First-principles data

r2SCAN+rVV10 run on GaBr3 (P2_1/c) finished: atomic volume = 32 Å^3/atom; vs experiment: volume = 32.76 Å³/atom (diffraction)